First-principles data

* Ir2Au3 [Immm]: GGA-PBEsol DOS within ~0.4 eV of EF 1.148 states/eV per atom
* PdRuNi2Ge2Si2 [Pm], 2 + 2 superlattice: r2SCAN+rVV10 DOS within ~0.4 eV of EF 0.248 states/eV per atom
* LiB (lithium monoboride) [P63/mmc]: r²SCAN DOS within ~0.4 eV of EF 0.122 states/eV per atom
* CoCuAs2P2 [P-1], 2 + 2 superlattice: WC DOS within ~0.4 eV of EF 0.323 states/eV per atom
* Zr2MoWN4 [P-6m2], 2 + 2 superlattice: GGA-PBEsol DOS within ~0.4 eV of EF 0.423 states/eV per atom
* MnCuCdIn [P4mm]: GGA-PBEsol DOS within ~0.4 eV of EF 0.502 states/eV per atom, spin polarization P close to the Fermi level -34.57 %, highest spin magnetic moment among all atomic sites 3.272 μB
* TiMoSe2S2 [P3m1], 4 + 4 superlattice: GFN1-xTB (tight binding) (remark: doubtful: it relaxed to a cell whose proportions differ from the given one's by over 8%) DOS within ~0.4 eV of EF 0.492 states/eV per atom
* LaCuSn [P63/mmc]: PBE+D3 (remark: doubtful: the average over energy may be far from the value at the Fermi level itself, and can even change the other way) DOS within ~0.4 eV of EF 0.492 states/eV per atom
* rhombohedral bismuth ferrite [R3c]: AM05 (remark: not the ground state) DOS within ~0.4 eV of EF 0.598 states/eV per atom, spin polarization P close to the Fermi level -57.10 %, highest spin magnetic moment among all atomic sites 2.843 μB; vs measured: ordered moment 3.9 μB (for Fe, give or take 0.2, including the spin that spreads onto neighbouring oxygen, at 5 K, by inelastic neutron scattering, on a single crystal)
* NiAgCu2Al2 [P4mm], 1 + 1 superlattice: SCAN DOS within ~0.4 eV of EF 0.310 states/eV per atom
* Hf3Zr3C2N2 [R3], 1 + 1 superlattice: MS2 DOS within ~0.4 eV of EF 0.562 states/eV per atom
* NiPtFe2 [P4/mmm], 1 + 1 superlattice: LDA (VWN) DOS within ~0.4 eV of EF 0.905 states/eV per atom, spin polarization P close to the Fermi level -47.17 %, highest spin magnetic moment among all atomic sites 2.733 μB
* Pt2SeSTe2 [P3m1], 2 + 2 superlattice: DFT-LDA DOS within ~0.4 eV of EF 0.308 states/eV per atom
* TiMoSSe2Te [Pm], 2 + 2 superlattice: rev-vdW-DF2 DOS within ~0.4 eV of EF 0.399 states/eV per atom
* TaNbAsP [Pmm2], 4 + 4 superlattice: RPBE DOS within ~0.4 eV of EF 0.269 states/eV per atom
* SrCaFe2O4 [P4/mmm], 2 + 2 superlattice: GGA-PBEsol DOS within ~0.4 eV of EF 0.448 states/eV per atom, spin polarization P close to the Fermi level -57.63 %, highest spin magnetic moment among all atomic sites 2.740 μB
* TiNiCo2Si2 [Pmc21], 1 + 1 superlattice: WC DOS within ~0.4 eV of EF 0.757 states/eV per atom
* Y2MnNiCo2 [Pmma], 1 + 1 superlattice: RPBE DOS within ~0.4 eV of EF 1.052 states/eV per atom, spin polarization P close to the Fermi level -14.86 %, highest spin magnetic moment among all atomic sites 2.325 μB
* ordered PdSi0.5Ge0.5 [P21/c], 2 + 2 superlattice: rSCAN DOS within ~0.4 eV of EF 0.297 states/eV per atom
* CuCoNiGe2 [Pm], 2 + 2 superlattice: DFT-LDA DOS within ~0.4 eV of EF 0.578 states/eV per atom
* Nb4CNO2 [R-3m], 1 + 1 superlattice: GGA-PBE DOS within ~0.4 eV of EF 0.437 states/eV per atom
* Au3CuSn4 [P2/m]: r²SCAN DOS within ~0.4 eV of EF 0.333 states/eV per atom
* Co2AgPd [P-6m2], 3 + 3 superlattice: GGA-PBE DOS within ~0.4 eV of EF 1.125 states/eV per atom, spin polarization P close to the Fermi level -73.23 %, highest spin magnetic moment among all atomic sites 1.935 μB
* In2AlGaN2As2 [Pmm2], 2 + 2 superlattice: PBE+D3(BJ) DOS within ~0.4 eV of EF 0.241 states/eV per atom
* NiPd [P4/nmm], 4 + 4 superlattice: GGA-PBE DOS within ~0.4 eV of EF 1.543 states/eV per atom, spin polarization P close to the Fermi level -47.98 %, highest spin magnetic moment among all atomic sites 0.747 μB
* PtPdTe4 [P2/m]: PBE+D3(BJ) DOS within ~0.4 eV of EF 0.436 states/eV per atom
* Pd2SnPtTe4 [P-1], 2 + 2 superlattice: GGA-PBEsol DOS within ~0.4 eV of EF 0.479 states/eV per atom
* Zr3Nb3Hg2 [R32], 1 + 1 superlattice: GGA-PBEsol (remark: doubtful) DOS within ~0.4 eV of EF 1.014 states/eV per atom
* Ag [Fm-3m]: GGA-PBEsol DOS within ~0.4 eV of EF 0.261 states/eV per atom, ħω_p (directional average) 9.230 eV, ρ × λ (directional average) 8.314 10⁻¹⁶ Ω m²; vs measured: plasma energy 9.1 eV (300 K, infrared Drude fit)
* LiSc [P4/mmm], 1 + 1 superlattice: LAK DOS within ~0.4 eV of EF 1.030 states/eV per atom
* PdRuFe4 [Cmmm], 1 + 1 superlattice: GGA-PBEsol DOS within ~0.4 eV of EF 0.963 states/eV per atom, spin polarization P close to the Fermi level -15.94 %, highest spin magnetic moment among all atomic sites 2.772 μB
* TaTiNb2Re4 [P2/m], 1 + 1 superlattice: r²SCAN DOS within ~0.4 eV of EF 0.511 states/eV per atom